crystal	space group	system	method	remark	result	lab value
FeIn2	Fmmm	-	DFT (r2SCAN)	not the ground state	longitudinal sound velocity v_l (polycrystalline) 3.436 km/s; polycrystalline shear wave velocity 1.779 km/s; θ_D^el 219.2 K	-
Cu2Ge3O8	C2/m	-	revPBE0	not the ground state	cell volume per atom 10.5 Å^3/atom	-
FeGa	P6/mmm	-	DFT (r2SCAN)	-	ρ_calc 7.029 g/cm^3; average nearest-neighbor distance 2.498 Å; unit-cell edge length a 4.965 Å; cell parameter along the c axis 4.169 Å; mean bond length between the Ga site and its 6 nearest neighbours 2.514 Å	-
Mn2InB2	Cmmm	-	HISS	-	cell volume per atom 10.0 Å^3/atom	-
CaZnP	C2/m	+3% uniaxial strain along [010]	DFT (PBEsol)	without LO-TO splitting	highest phonon wavenumber at q = 0 (without LO–TO splitting) 285 cm⁻¹	-
AgZnGaTe3	P1	-	hybrid DFT (HSE06)	-	cell volume per atom 30.3 Å^3/atom	-
TlGaSSe	P6_3mc	-	r2SCAN+D3(BJ)-ATM	-	direction-averaged hole mass m_h (harmonic mean) 0.588 m_e	-
Na2MgZnAs2	P-4m2	-	DFT (PBEsol)	-	θ_D^el 275.6 K	-
V6AlGe	Amm2	-	DFT (r2SCAN)	-	ρ_calc 6.231 g/cm^3; average nearest-neighbor distance 2.545 Å; unit-cell edge length a 4.290 Å; unit cell dimension b 5.714 Å; cell parameter along the c axis 8.812 Å; mean bond length between the Ge site and its 12 nearest neighbours 2.699 Å	-
Sr2GaO4	I4/mmm	-	DFT (PBEsol)	-	cell volume per atom 13.4 Å^3/atom	-
Sc2ZrInO	P4/mmm	-	MS-PBEl	-	electronic DOS in a window of about ±0.4 eV centered on the Fermi energy 0.718 states/eV per atom	-
TiIrPdCu	F-43m	-	hybrid DFT (HSE06)	-	theoretical energy band gap 0.00 eV	-
GaAl2N3	P-3m1	at 6 GPa	HSE06+BSE	-	refractive index at λ = 589 nm from the Bethe–Salpeter equation 2.419	GaAl2N3 (alloy, P63mc): refractive index 2.211 (film, along c, prism coupling at 632.8 nm)
TiRh4Pt	F-43m	-	r2SCAN+rVV10	doubtful: it includes the strain energy of another functional's geometry	E_f -0.10 eV per atom	-
HfTa2WO10	P4	cell parameters taken from HfV2WO10	hybrid DFT (HSE06)	without LO-TO splitting	highest phonon wavenumber at q = 0 (without LO–TO splitting) 1042 cm⁻¹	-
Ga7AlN5As3	P3m1	(0001)-plane biaxial strain: -4.5%, cell clamped out of plane	SOGGA	-	theoretical energy band gap 0.00 eV	-